DFT results

Mg2CrWO6 in R3
functional: PBE
volume: 11 Å³ per atom

Rb3Au3Sn2 in R-3m
functional: r²SCAN
density: 5.81 g/cm³
cohesive energy: 2.72 eV/atom
states at Fermi level: 0.231 per eV per atom

CsLaHgS<sub>3</sub> in Cmcm, No. 63
functional: r2SCAN+rVV10
volume: 30 Å³ per atom

BaMg<sub>2</sub>P<sub>2</sub> in I4/mmm, No. 139, element: Ba
functional: a learned potential, harmonic, on a structure that the potential relaxed and DFT didn't
lowest optical phonon at Γ (negative if imaginary) by a learned potential: 67 cm⁻¹
highest phonon at Γ without the LO shift by a learned potential: 357 cm⁻¹
lowest phonon among the waves that double the cell (negative if imaginary) by a learned potential: 37 cm⁻¹
most imaginary phonon (negative, or 0 if there is none) by a learned potential: 0 cm⁻¹
top of the phonon spectrum by a learned potential: 396 cm⁻¹
mean phonon frequency by a learned potential: 213 cm⁻¹

LiBePO<sub>4</sub> in Pna2<sub>1</sub>, No. 33
functional: r²SCAN
density: 2.68 g/cm³
energy above competing phases: 9 meV/atom
cohesive energy: 5.57 eV/atom

Ti<sub>3</sub>Mo<sub>2</sub>As<sub>4</sub> in C2/m, No. 12
functional: r²SCAN
formation energy: -0.7 eV per atom

Ag<sub>3</sub>Al<sub>2</sub>Te<sub>4</sub>I in I-4m2, No. 119
functional: r²SCAN
electronic permittivity by r2SCAN: 6.86

CsU<sub>2</sub>Se<sub>6</sub> in Immm, No. 71
functional: r2SCAN+rVV10
remark: the magnetic order is undecided
net magnetic moment: 0.4 μB per atom

HfB in Pbam, No. 55
functional: PBE
bulk modulus: 181 GPa

A-type La<sub>2</sub>O<sub>3</sub>
functional: r2SCAN, at 300 K with vibrations
volume at 300 K with vibrations by r2SCAN: 16.67 Å³ per atom
experimental value: La2O3 (Ia-3): volume = 18.62 Å³/atom (diffraction)

LiSnCl<sub>3</sub> in R3c, No. 161
functional: rev-vdW-DF2
formation energy: -1.5 eV per atom

OsGa<sub>3</sub> in P4<sub>2</sub>/mnm, No. 136
functional: PBE
calculated least direct gap: 0.87 eV

KNaCoO<sub>3</sub> in P2<sub>1</sub>, No. 4
functional: r2SCAN+rVV10
net magnetic moment: 0.0 μB per atom

CoFeF<sub>6</sub> in P2<sub>1</sub>/c, No. 14
functional: r2SCAN+U
volume: 13 Å³ per atom

Li<sub>3</sub>TlO<sub>3</sub> in P2<sub>1</sub>/c, No. 14
functional: HSEsol
volume: 10 Å³ per atom

SrV<sub>2</sub>F<sub>6</sub> in P-31m, No. 162
functional: r²SCAN
net magnetic moment: 0.0 μB per atom

LiZnNiF6 in P42nm
functional: r2SCAN+U
remark: the magnetic order is undecided
largest atomic moment: 0.95 μB
magnetisation: 0.12 T
lead of parallel spins over the best other order: 0.0 meV per magnetic atom

LiCuGe in I4mm, No. 107
functional: r²SCAN
density: 5.90 g/cm³
cohesive energy: 3.22 eV/atom
states at Fermi level: 0.295 per eV per atom

C15 GdMg<sub>2</sub>
functional: PBE
net magnetic moment: 0.0 μB per atom

NaScS<sub>2</sub> in I4<sub>1</sub>/amd, No. 141
functional: r²SCAN
calculated band gap: 1.8 eV

4Hb-TaS2 in P63/mmc
functional: r2SCAN+rVV10
density: 7.05 g/cm³
energy above competing phases: 6 meV/atom
cohesive energy: 6.03 eV/atom
states at Fermi level: 0.52 per eV per atom
experimental value: TaS2 (phase not stated): cohesive energy = 5.87 eV per atom; TaS2 (trigonal): density = 7.16 g/cm³ (powder, x-ray diffraction)

Na<sub>2</sub>SiAs<sub>2</sub> in Ibam, No. 72
functional: r²SCAN
density: 3.11 g/cm³
energy above competing phases: -42 meV/atom
cohesive energy: 2.99 eV/atom

Zr<sub>8</sub>N<sub>5</sub> in Pm, No. 6
functional: r²SCAN
formation energy: -1.5 eV per atom

Li<sub>2</sub>ZnCr<sub>2</sub>O<sub>8</sub> in P-4, No. 81
functional: PBE
calculated least direct gap: 2.52 eV

Ba5Al2Pb in I4/mcm, no spin
functional: r²SCAN
formation energy: -0.4 eV per atom

La<sub>2</sub>Be<sub>2</sub>O<sub>5</sub> in Ima2, No. 46
functional: HSE06
calculated band gap: 4.9 eV

Cs<sub>2</sub>PdCl<sub>6</sub> in Fm-3m, No. 225
functional: r2SCAN+rVV10
density: 3.75 g/cm³
energy above competing phases: -76 meV/atom
cohesive energy: 3.07 eV/atom

KCu<sub>2</sub>TaS<sub>4</sub> in Ama2, No. 40
functional: r2SCAN+rVV10
density: 4.32 g/cm³
energy above competing phases: -8 meV/atom
cohesive energy: 4.71 eV/atom

Cu<sub>3</sub>Co<sub>2</sub>W<sub>2</sub>O<sub>11</sub> in P-1, No. 2
functional: r2SCAN+U
net magnetic moment: 0.0 μB per atom

orthorhombic Cs<sub>2</sub>SO<sub>4</sub>
functional: r2SCAN0
calculated band gap: 8.3 eV

VTcCl<sub>6</sub> in P-31m, No. 162
functional: r2SCAN+U
volume: 26 Å³ per atom

TcBr3 in Pmmn
functional: r2SCAN+rVV10
net magnetic moment: 0.0 μB per atom